DFT results

- 1T-SnSSe: HSE06@PBE calculated bandgap 1.46 eV; vs expt.: SnSSe (alloy, P-3m1): band gap 1.59 eV (nanostructure, diffuse reflectance)
- Ba-Pb compound Ba3Pb2 (P43212), in the unit cell of Ba3Sn2: DFT (LDA) calculated direct band gap 0.555 eV
- RbMnF4 (rubidium manganese fluoride) (P21/c): PBE+U unit-cell parameter a 6.167 angstrom, lattice constant b 7.962 angstrom, length of lattice vector c 7.985 angstrom, lattice angle β of the conventional cell 91.00 °; vs expt.: a = 6.047 Å (288 K, neutron powder diffraction, on the paper's own axes)
- MgPbO2 (Amm2): DFT-PBEsol conduction-band effective mass 0.40 m_e
- ordered In0.5Ga0.5Se (P4/mmm), under biaxial strain of +3% in the (001) plane: PET-OMAD-S (machine-learned potential) mean atomic volume 23.3 Å³/atom
- ordered Ga0.5Al0.5N (P3m1), under biaxial strain of -1.5% in the (11-20) plane: PET-OMat-S (machine-learned potential) mean atomic volume 11.0 Å³/atom
- Sc4AlN5 (I4/mmm), at 2.5 GPa: DFT-r2SCAN (remark: without LO-TO splitting) maximum zone-center phonon frequency (no LO-TO splitting) 800 1/cm
- Hg6S5Te (P3m1): revPBE mean atomic volume 29.3 Å³/atom
- Mg3In2GeO8 (Cm): SevenNet-0 (machine-learned potential) softest optical mode frequency at q = 0 (negative if unstable) 86.19 1/cm
- Co1 O1 Se1 Zn1 (P3m1): DFT-PBEsol ΔH_f -0.40 eV per atom
- ZrMoN2 (zirconium molybdenum nitride) (R-3m): DFT-r2SCAN (remark: doubtful: it includes the strain energy of another functional's geometry) ΔH_f -1.09 eV per atom
- Fe2 O1 Se1 (Cmmm), under biaxial strain of +2% in the (001) plane: PET-OMat-S (machine-learned potential) strain energy 9.241 meV atom⁻¹, average in-plane normal stress (+ tensile, − compressive) 4.618 GPa
- ordered Mg0.25Cd0.5Zn0.25S (R3m): SevenNet-0 (machine-learned potential) bulk modulus B 56 GPa
- Ba2SrTi3O9 (barium strontium titanium oxide) (Cmmm), under biaxial strain of +1% in the (001) plane: DFT-PBEsol mean atomic volume 12.4 Å³/atom
- CdBeSeTe (Pmm2): PBE0@PBE calculated direct band gap 2.553 eV
- CuAu-I ordered In0.5Ga0.5As, under biaxial strain of -1.5% in the (001) plane: DFT-PBE softest optical mode frequency at q = 0 (negative if unstable) 56.85 1/cm
- Sc-Fe-Sn compound ScFe6Sn6 (P6/mmm): DFT (LDA) calculated bandgap 0.00 eV
- Pd-Ni-Zn-Ag compound PdNiZnAg (Cm): SevenNet-l3i5 (machine-learned potential) bulk modulus B 129 GPa
- Ta2NbW3 (Cmmm): DFT-PBEsol ΔH_f -0.06 eV per atom
- Ag-Zn compound AgZn3 (P-6m2), under biaxial strain of +1.2% in the (0001) plane: DFT-r2SCAN mean atomic volume 15.2 Å³/atom
- HfZrNiSi2 (I-4m2): DFT-PBEsol mean atomic volume 16.5 Å³/atom
- Ga1 Sb1 Se2 Te1 (R3m): LDA (VWN) calculated bandgap 0.00 eV
- Al1 B1 Sb2 (R3m): PET-OMAD-S (machine-learned potential) mean atomic volume 23.1 Å³/atom
- wurtzite CdSe (P63mc): rSCAN mean atomic volume 28.7 Å³/atom; vs expt.: volume 28.05 Å³/atom (diffraction)